Calculated properties

r2SCANh predicts that chalcopyrite CuAlS2 (I-42d) has a calculated smallest direct gap of 3.01 eV, a density of 3.49 g/cc and an energy relative to competing phases of -93 meV atom⁻¹. In the lab, it shows a band gap of 3.49 eV (chalcopyrite, direct) and a density of 3.47 g/cm³ (chalcopyrite).
PBE gives Hg3Si5Te12 (R3) (no spin) a calculated smallest direct gap of 1.74 eV.
r2SCAN+U gives La2FeRhO6 (No. 148) a calculated smallest direct gap of 1.64 eV.
HSEsol predicts that Na2BaAs2 (I4/mmm) has a calculated smallest direct gap of 0.43 eV, a density of 4.20 g/cc and an energy relative to competing phases of 17 meV atom⁻¹.
PBE gives ilmenite-type NiMnO3 (No. 148) a calculated smallest direct gap of 0.88 eV. As measured, NiMnO3 (rhombohedral, R-3) has a band gap of 2.2 eV (nanostructure, UV-visible absorption).
PBE gives LiMn2VS4 (I-42m) a calculated smallest direct gap of 0.61 eV.
HSE06 predicts that post-aragonite strontium carbonate has a calculated smallest direct gap of 6.75 eV, a density of 4.13 g/cc and an energy relative to competing phases of 112 meV atom⁻¹. In experiments on SrCO3 (Pnma), the density is 3.7 g/cm³ (288 to 298 K).
HSE06 gives Ba3BeZr6Cl18 (No. 167) a calculated smallest direct gap of 1.71 eV.
HSE06 predicts that NaLiB2O4 (No. 82) has a calculated smallest direct gap of 9.21 eV.
HSE06 predicts that KH4F5 (P422) has a calculated smallest direct gap of 9.95 eV.
r2SCAN+U gives MgMnV2O6 (No. 1) a calculated smallest direct gap of 0.90 eV.
HSE06 gives CsTaS3 (No. 33) a calculated smallest direct gap of 1.15 eV.
r2SCAN+U predicts that Ag3Ni2F7 (P-1) has a calculated smallest direct gap of 1.79 eV.
HSE06 predicts that Rb2AuBi (No. 63) has a calculated smallest direct gap of 1.49 eV.
HSE06 predicts that BaSiOS2 (No. 4) has a calculated smallest direct gap of 4.69 eV.
r2SCAN gives LiScZrO4 (No. 31) a calculated smallest direct gap of 4.38 eV.
HSE06 predicts that vacancy-ordered double perovskite cesium hexachlorostannate (No. 225) has a calculated smallest direct gap of 3.94 eV. Experimentally, Cs2SnCl6 (Fm-3m) has an optical gap of 4.4 eV (cubic vacancy-ordered perovskite, powder, optical absorption).
HSE06 gives Cs2TlGaF6 (Fm-3m) a calculated smallest direct gap of 6.56 eV.
HSE06 predicts that Bi2MgTe4 (R-3m) has a calculated smallest direct gap of 1.32 eV.
r2SCAN predicts that K2BaGeS4 (No. 5) (no spin) has a calculated smallest direct gap of 2.96 eV.
r2SCAN+rVV10 predicts that WO2F2 (tungsten difluoride dioxide) (No. 19) has a calculated smallest direct gap of 4.31 eV.
r2SCAN+D4 gives YbOBr (Pmmn) a calculated smallest direct gap of 0.22 eV.
HSE06 predicts that Rb2MnBr4 (I4/mmm) has a calculated smallest direct gap of 4.92 eV.
HSE06 predicts that Ba2PbI3F3 (No. 129) has a calculated smallest direct gap of 3.07 eV.
r2SCAN predicts that InAl3Te6 (No. 8) has a calculated smallest direct gap of 1.03 eV.
HSE06 predicts that NbMoO5 (No. 2) has a calculated smallest direct gap of 1.61 eV.
r2SCAN gives KNa3Pt2As4 (No. 38) a calculated smallest direct gap of 0.15 eV.
HSE06 predicts that HfTeS (Cm) has a calculated smallest direct gap of 1.49 eV.
HSE06 predicts that CaZrN2 (No. 166) has a calculated smallest direct gap of 2.13 eV.
HSE06 predicts that BiCdO2Br (No. 107) has a calculated smallest direct gap of 2.90 eV.
r2SCAN+rVV10 gives K6Po2Te (No. 139) a calculated smallest direct gap of 2.12 eV.
PBE0 gives Rb2HfF6 (rubidium hexafluorohafnate) (No. 164) a calculated smallest direct gap of 10.08 eV, a density of 4.72 g/cc and an energy relative to competing phases of -16 meV atom⁻¹.